Calculated properties

1. tetragonal ZrTaCoSi2 (I-4m2, No. 119), -3% biaxial strain in the (001) plane, other dimensions held: DFT (PBE) net magnetization 0.32 Bohr magnetons per atom
2. cubic MnRhNiPb (F-43m, No. 216): RPBE net magnetization 1.15 Bohr magnetons per atom
3. orthorhombic Fe3Co (Cmmm, No. 65): DFT (PBE) net magnetization 2.12 Bohr magnetons per atom [expt.: Fe0.75Co0.25 (alloy, Im-3m): saturation moment per atom = 2.45 μB (magnetization)]
4. rhombohedral CrPd3 (R-3m, No. 166): vdW-DF (remark: not the ground state; doubtful) net magnetization 0.45 Bohr magnetons per atom
5. MnAlF5 (Cmcm), spins alternating (001) planes: mBJ net magnetization 0.00 Bohr magnetons per atom
6. tetragonal Mg2Cu3O5 (I-4m2, No. 119): DFT (PBEsol) net magnetization 0.11 Bohr magnetons per atom
7. RuV3O8 (Cmmm), -0.5% uniaxial strain along [001]: DFT (PBE) (remark: doubtful) net magnetization 0.07 Bohr magnetons per atom
8. trigonal Na2NiO2 (P-3m1, No. 164): PBE+U net magnetization 0.29 Bohr magnetons per atom
9. tetragonal V2AgO4 (I41/amd, No. 141), spins alternating (110) planes: DFT (PBE) net magnetization 0.00 Bohr magnetons per atom
10. LiFeMn2O6 (R3): DFT (PBEsol) net magnetization 0.10 Bohr magnetons per atom
11. hexagonal RbVF3 (P63/mmc, No. 194): DFT (LDA) net magnetization 0.59 Bohr magnetons per atom
12. NiBr2, sheet, -1% uniaxial strain in its plane, at right angles to a shortest lattice vector: DFT (PBE) net magnetization 0.67 Bohr magnetons per atom
13. bcc Fe (Im-3m, No. 229): AM05 net magnetization 2.14 Bohr magnetons per atom [expt.: saturation moment per atom = 2.2 μB (bulk)]
14. MnFeP2Se6, nanosheet, on the lattice of MnFeP2S6: hybrid DFT (HSE06) net magnetization 0.50 Bohr magnetons per atom
15. cubic Ru2FeSi (Fm-3m, No. 225): DFT (PBEsol) net magnetization 0.92 Bohr magnetons per atom
16. rhombohedral ordered MnZr0.5Ti0.5O3 (R3, No. 146), -1.5% biaxial strain in the (0001) plane: DFT (LDA) net magnetization 0.00 Bohr magnetons per atom